1. Sc3InN4 (R-3m), O substituting for N (next to 3 In and 3 Sc), 1 in 16: SevenNet-l3i5 (machine-learned potential) substitutional energy -2.80 eV
2. BaEuTi2O6 (P4/mmm): MACE-MPA-0 (machine-learned potential) shear modulus (VRH average) 99.47 GPa, Young's modulus (Voigt–Reuss–Hill average) 250.8 GPa, elastic stiffness constant C11 316.0 GPa, elastic stiffness constant C12 92.45 GPa, elastic stiffness constant C13 112.7 GPa, elastic stiffness constant C33 304.5 GPa
3. Ti4InC2Sb (P-6m2): DFT (PBE) unit cell dimension a 3.188 Å, lattice parameter c 13.77 Å, crystallographic density Dx 6.192 g/cm^3, mean NN distance 2.351 Å, min. internuclear distance 2.138 Å
4. Sn2CuO3 (P4/nmm), sheet, 1 layer: MACE-MPA-0 (machine-learned potential) (remark: doubtful: it includes the strain energy of another functional's geometry) formation energy from the elements -1.12 eV atom⁻¹
5. IrCoNiSi₆ (No. 156), (112̄0) surface plane, 5.8 Å thick film: DFT-LDA mean density of states in a window of roughly ±0.2 eV centred on EF 0.433 states/eV per atom
6. cristobalite silicon dioxide (No. 92), (0 0 1) surface plane, 5.3 Å thick film: DFT (r2SCAN) surface formation energy 2.23 J/m^2 [experiment: SiO2 (phase not stated): mean surface energy 0.287 J/m² (surface free energy in vacuo)]
7. ordered Zr₀.₅Ti₀.₅Si (No. 31): AM05 mean density of states in a window of roughly ±0.2 eV centred on EF 0.298 states/eV per atom
8. Cu (copper), film, in (110) orientation,, ~10 Å thick, outermost Cu replaced by Fe: DFT-LDA near-EF spin polarization -58.62 %, largest local magnetic moment (spin contribution) 2.949 μ_B
9. TaW₂Si₆ (No. 12), Mn_W, substitution level 1/6: DFT (PBE) substitutional energy 0.41 eV
10. ZnGePAs (No. 160): PET-MAD-S 1.6 (machine-learned potential) (remark: without LO-TO splitting) highest Γ-point phonon frequency 374 1/cm
11. monoclinic gallium sesquisulfide: DFT (PBE) volume per atom 23.0 Å³ per atom [experiment: volume 21.34 Å³/atom (294 K, diffraction)]
12. PtNiSi2 (Pmc21): PET-OMat-S (machine-learned potential) formation energy from the elements -0.57 eV atom⁻¹
13. ordered Hf₀.₅Ti₀.₅O₂ (No. 141): HSEsol calculated band gap 5.20 eV [experiment: Hf0.5Ti0.5O2 (orthorhombic, Pbcn): optical gap 3.42 eV (film, as deposited, indirect allowed transition, XPS Hf:Ti 0.48:0.52, optical absorption)]
14. ordered Ge₀.₅Si₀.₅CrSe₃, neutral Va_Cr in a sheet, supercell size: 30 atoms: DFT (PBE) electron work function 5.66 eV
15. HfO₂ (hafnia) (No. 137), Zr_Hf, substitution level 1/8: DFT (PBEsol) unit cell dimension a 3.557 Å, lattice parameter c 5.136 Å, average nearest-neighbor distance at the 8-coordinate dopant site 2.213 Å, relative change in mean atomic volume 0.390 %
16. ordered W₀.₄Mo₀.₆N (No. 187), Hf_W, 12.5% Hf-doped: DFT (PBEsol) mean density of states in a window of roughly ±0.4 eV centred on EF 0.503 states/eV per atom